First-principles data

Within r²SCAN, Lu$_2$ScAlO$_6$ (lutetium scandium aluminum oxide) (R3) is found to have a computed widest gap in the density of states around E$_F$ of 4.676 eV and a computed E$_{gap}$ (HOMO-LUMO) of 4.676 eV.
RbH$_2$SeI (Pmma) was studied in rev-vdW-DF2, where its computed widest gap in the density of states around E$_F$ equals 3.334 eV and its computed E$_{gap}$ (HOMO-LUMO) equals 3.334 eV.
Within HISS, GaAl$_6$P$_6$As (R3m) is found to have a computed widest gap in the density of states around E$_F$ of 2.337 eV and a computed E$_{gap}$ (HOMO-LUMO) of 2.337 eV.
Br substituting for S (site 2 of 4) in MnSb2S4 (P-1) (1 in 16) was studied in HSE (remark: not the ground state; doubtful: the moment doesn't fit the electron count, so bands are partly filled on this k-mesh), where its computed widest gap in the density of states around E$_F$ equals 1.384 eV, its computed E$_{gap}$ (HOMO-LUMO) equals 0.000 eV, its net spin magnetization integrated over the cell equals 20 μ_B and its maximum local spin moment equals 4.494 μ_B. In the lab, undoped MnSb2S4 (phase not stated) shows a band gap of 1.0 eV (600 to 750 K, thermal gap, electrical conductivity).
Within r2SCAN0, a Co dopant on a Zn site in cubic ZnTe (1 in 27) (remark: doubtful: the step to a band edge, which was taken from another method's bands, may not hold here) is found to have a computed widest gap in the density of states around E$_F$ of 3.058 eV and a computed E$_{gap}$ (HOMO-LUMO) of 3.058 eV. Experiment gives undoped ZnTe (zincblende, F-43m) a band gap of 2.28 eV (300 K).
A Sc dopant on a Ca site in CaF$_2$ (calcium fluoride) (Pnma) (1 in 8) was studied in HSE, where its computed widest gap in the density of states around E$_F$ equals 7.397 eV, its computed E$_{gap}$ (HOMO-LUMO) equals 2.319 eV, its net spin magnetization integrated over the cell equals 1 μ_B and its maximum local spin moment equals 0.811 μ_B. As measured, undoped CaF2 (Fm-3m) has an optical gap of 11.11 eV (single crystal, synchrotron normal-incidence reflectance).
A neutral Li vacancy (next to 3 As, 1 Li and 2 Na) in Cs2NaLi3As2 (Pm) (32-atom cell) was studied in HSE, where its computed widest gap in the density of states around E$_F$ equals 1.134 eV and its computed E$_{gap}$ (HOMO-LUMO) equals 0.000 eV.
A Ta dopant on a Bi site in rhombohedral BiFeO$_3$ (1 in 8) was studied in HSE, where its computed widest gap in the density of states around E$_F$ equals 1.742 eV, its computed E$_{gap}$ (HOMO-LUMO) equals 0.145 eV, its net spin magnetization integrated over the cell equals 2 μ_B and its maximum local spin moment equals 4.055 μ_B.
A neutral Cd self-interstitial in FrCdCl$_3$ (francium cadmium chloride) (Pm$\bar{3}$m) (40-atom cell) was studied in r²SCAN, where its computed widest gap in the density of states around E$_F$ equals 2.417 eV and its computed E$_{gap}$ (HOMO-LUMO) equals 0.000 eV.
Within LDA, a Lu dopant on a Ba site (8-fold site) in Ba$_3$SiO$_5$ (I4/mcm) (1 in 12) (remark: doubtful: the moment doesn't fit the electron count, so bands are partly filled on this k-mesh) is found to have a computed widest gap in the density of states around E$_F$ of 2.504 eV and a computed E$_{gap}$ (HOMO-LUMO) of 0.000 eV.
Within PBE0-1/3, a Sr dopant on a Eu site in KEuPdO$_3$ (potassium europium palladium oxide) (C2/m) (1 in 6) is found to have a computed widest gap in the density of states around E$_F$ of 1.860 eV, a computed E$_{gap}$ (HOMO-LUMO) of 1.294 eV, a net spin magnetization integrated over the cell of 29 μ_B and a maximum local spin moment of 5.966 μ_B.
A Ni dopant on a Mg site in MgO (magnesium oxide) (Fm$\bar{3}$m) (1 in 27) was studied in HSE, where its computed widest gap in the density of states around E$_F$ equals 5.569 eV, its computed E$_{gap}$ (HOMO-LUMO) equals 5.569 eV, its net spin magnetization integrated over the cell equals 2 μ_B and its maximum local spin moment equals 1.699 μ_B. Experiment gives undoped MgO (Fm-3m) a band gap of 7.8 eV.
Within HSE, a Rb dopant on a K site in K$_2$Ag$_2$GeSe$_4$ (Fddd) (1 in 8) is found to have a computed widest gap in the density of states around E$_F$ of 2.121 eV and a computed E$_{gap}$ (HOMO-LUMO) of 2.121 eV. As measured, undoped K2Ag2GeSe4 (orthorhombic) has a band gap of 2.0 eV.
A Ni$_{\mathrm{Cu}}$ center (site 2 of 2) in kesterite-type CZGeS (dopant: Ni, 25%) was studied in HSE, where its computed widest gap in the density of states around E$_F$ equals 1.762 eV, its computed E$_{gap}$ (HOMO-LUMO) equals 1.762 eV, its net spin magnetization integrated over the cell equals 1 μ_B and its maximum local spin moment equals 0.937 μ_B. In experiments on undoped Cu2ZnGeS4 (kesterite, I-4), the band gap is 1.85 eV (direct).
Within r2SCANh, ordered In$_{0.2}$Ga$_{0.8}$P$_{0.4}$As$_{0.6}$ (I$\bar{4}$m2) is found to have a computed widest gap in the density of states around E$_F$ of 1.611 eV and a computed E$_{gap}$ (HOMO-LUMO) of 1.611 eV.
An Ag dopant on a Zr site in K2NiF4-type Ba$_2$ZrO$_4$ (1 in 5) was studied in GGA-PBEsol, where its computed widest gap in the density of states around E$_F$ equals 2.360 eV and its computed E$_{gap}$ (HOMO-LUMO) equals 0.384 eV.